compound; space group; system; method; remark; result; experiment
NbIrSi; P-62m; on the lattice of MoIrSi; GGA-PBEsol; -; D(E) averaged from about 0.2 eV below to about 0.2 eV above E_F 0.947 states/eV per atom; -
RuNiCu; Imm2, No. 44; under uniaxial strain of +2.4% in the [010] direction; GGA-PBEsol; -; "D(E) averaged from about 0.2 eV below to about 0.2 eV above E_F 1.562 states/eV per atom; average v_F 2.049 10⁵ m/s; strain energy E_s 2.542 meV atom⁻¹; uniaxial stress (tension positive) 2.914 GPa"; -
D019 Fe3Ga; P63/mmc; -1.5% biaxial strain in the (0001) plane; GGA-PBEsol; -; "D(E) averaged from about 0.2 eV below to about 0.2 eV above E_F 0.813 states/eV per atom; spin polarization near the Fermi level 16.10 %; maximum spin magnetic moment on a single atom 2.098 μB; MCA energy (positive for easy-axis anisotropy) -0.132 meV atom⁻¹; uniaxial magnetocrystalline anisotropy constant K_u (positive for easy axis) -1.866 MJ/m³; orbital moment m_orb of the most strongly magnetic element 0.050 μB"; unstrained Fe3Ga (Fm-3m): ordered moment 2.5 μB (for Fe)
WV2C; Cmcm, No. 63; -; SCAN; -; D(E) averaged from about 0.2 eV below to about 0.2 eV above E_F 0.442 states/eV per atom; -
Cd2GeSiP4; I-4; on the lattice of Pb2GeSiP4; DFT-LDA; -; D(E) averaged from about 0.2 eV below to about 0.2 eV above E_F 0.171 states/eV per atom; -
BaSnBi2; Cmcm, No. 63; (100) biaxial strain, ε_∥ = +3%, ε_⊥ = 0; GGA-PBEsol; -; "D(E) averaged from about 0.2 eV below to about 0.2 eV above E_F 0.472 states/eV per atom; strain energy E_s 14.63 meV atom⁻¹; average of the two in-plane principal stresses (tension taken as positive) 2.300 GPa"; -
TiMoN; I4_1md, No. 109; under uniaxial strain of +2% in the [110] direction; LAK; -; D(E) averaged from about 0.2 eV below to about 0.2 eV above E_F 0.684 states/eV per atom; -
PdGa4; Ccce, No. 68; -; DFT-LDA; doubtful; D(E) averaged from about 0.2 eV below to about 0.2 eV above E_F 0.326 states/eV per atom; -
Ta2Co3Al3; P4mm; -; r²SCAN; -; D(E) averaged from about 0.2 eV below to about 0.2 eV above E_F 0.649 states/eV per atom; -
Cu5Ge; C2/m; -; r²SCAN; -; D(E) averaged from about 0.2 eV below to about 0.2 eV above E_F 0.281 states/eV per atom; -
Co3Ga2In2; R-3m; -; N12; -; D(E) averaged from about 0.2 eV below to about 0.2 eV above E_F 0.861 states/eV per atom; -
HfMn2As2; I4/mmm, No. 139; -; r²SCAN; -; D(E) averaged from about 0.2 eV below to about 0.2 eV above E_F 0.742 states/eV per atom; -
Ni5GaP; P4/mmm, No. 123; (100) plane strained biaxially by +0.8%; r²SCAN; -; "D(E) averaged from about 0.2 eV below to about 0.2 eV above E_F 0.172 states/eV per atom; strain energy E_s 1.378 meV atom⁻¹; average of the two in-plane principal stresses (tension taken as positive) 2.387 GPa"; -
MnFeS2; P-4m2, No. 115; -; DFT-LDA; -; "D(E) averaged from about 0.2 eV below to about 0.2 eV above E_F 1.100 states/eV per atom; average v_F 2.166 10⁵ m/s; spin polarization near the Fermi level -26.36 %; maximum spin magnetic moment on a single atom 0.355 μB"; -
LiYbAg2Sb2; P-3m1, No. 164; (0001) plane strained biaxially by -1.5%; r²SCAN+SOC; doubtful: the average over energy may be far from the value at the Fermi level itself, and can even change the other way; D(E) averaged from about 0.2 eV below to about 0.2 eV above E_F 1.840 states/eV per atom; -
TbPt4Au; F-43m, No. 216; -; PBEsol+SOC; -; "D(E) averaged from about 0.2 eV below to about 0.2 eV above E_F 1.711 states/eV per atom; maximum spin magnetic moment on a single atom 5.780 μB; largest absolute orbital contribution to an atom's magnetic moment 1.601 μB"; -
MnPtCu2; P4/mmm, No. 123; pressure: 10 GPa; HSE; -; "D(E) averaged from about 0.2 eV below to about 0.2 eV above E_F 0.152 states/eV per atom; spin polarization near the Fermi level -7.99 %; maximum spin magnetic moment on a single atom 4.284 μB"; -
Rh; R-3m, No. 166; -; BEEF-vdW; -; "D(E) averaged from about 0.2 eV below to about 0.2 eV above E_F 1.696 states/eV per atom; average v_F 3.682 10⁵ m/s"; -
V2Co3Ni; C2, No. 5; -; GGA-PBEsol; -; "D(E) averaged from about 0.2 eV below to about 0.2 eV above E_F 1.326 states/eV per atom; spin polarization near the Fermi level -29.84 %; maximum spin magnetic moment on a single atom 0.760 μB"; -
Ti2Sn; P6_3/mmc, No. 194; -; DFT-LDA; doubtful: the average over energy may be far from the value at the Fermi level itself, and can even change the other way; D(E) averaged from about 0.2 eV below to about 0.2 eV above E_F 0.669 states/eV per atom; -
Rh3NiCu2; P4mm, No. 99; -; r²SCAN-L; -; D(E) averaged from about 0.2 eV below to about 0.2 eV above E_F 1.270 states/eV per atom; -
MnCo7; Fm-3m, No. 225; (110) plane strained biaxially by +1%; r²SCAN; -; "D(E) averaged from about 0.2 eV below to about 0.2 eV above E_F 0.590 states/eV per atom; spin polarization near the Fermi level -54.21 %; maximum spin magnetic moment on a single atom 3.268 μB"; -
Sc2FeGe4Sn2; I4/mmm; -; HSE; -; D(E) averaged from about 0.2 eV below to about 0.2 eV above E_F 0.237 states/eV per atom; -
Co3Pt2; P-3m1, No. 164; (0001) biaxial strain, ε_∥ = +1.5%, ε_⊥ = 0; PBEsol+SOC; -; "D(E) averaged from about 0.2 eV below to about 0.2 eV above E_F 1.026 states/eV per atom; maximum spin magnetic moment on a single atom 1.837 μB; largest absolute orbital contribution to an atom's magnetic moment 0.105 μB"; -
Ca2Zn4AlSn3; C222, No. 21; -; HSEsol; doubtful; D(E) averaged from about 0.2 eV below to about 0.2 eV above E_F 0.184 states/eV per atom; -
Ti2VNi3; R-3m, No. 166; under uniaxial strain of -2% in the [1-100] direction; DFT-LDA; -; D(E) averaged from about 0.2 eV below to about 0.2 eV above E_F 1.341 states/eV per atom; -
NbSn2Se6; C2/m, No. 12; pressure: 1.5 GPa; HSE06+D3(BJ); -; D(E) averaged from about 0.2 eV below to about 0.2 eV above E_F 0.117 states/eV per atom; -
SrCuAsF; P4/nmm, No. 129; -; BLYP; -; D(E) averaged from about 0.2 eV below to about 0.2 eV above E_F 0.382 states/eV per atom; -
B2Al2NP3; P3m1, No. 156; under uniaxial strain of +0.5% in the [11-20] direction; GGA-PBEsol; -; "D(E) averaged from about 0.2 eV below to about 0.2 eV above E_F 0.134 states/eV per atom; strain energy E_s 0.214 meV atom⁻¹; uniaxial stress (tension positive) 0.975 GPa"; -
Ti3NO2; P-3m1, No. 164; -; r²SCAN; -; D(E) averaged from about 0.2 eV below to about 0.2 eV above E_F 0.532 states/eV per atom; -
Zr4NiGaN2; P-6m2; +1.5% biaxial strain in the (0001) plane; SOGGA; -; "D(E) averaged from about 0.2 eV below to about 0.2 eV above E_F 0.688 states/eV per atom; strain energy E_s 5.781 meV atom⁻¹; average of the two in-plane principal stresses (tension taken as positive) 3.796 GPa"; -
LaHg2Tl; Fm-3m, No. 225; -; BLYP; doubtful; D(E) averaged from about 0.2 eV below to about 0.2 eV above E_F 0.481 states/eV per atom; -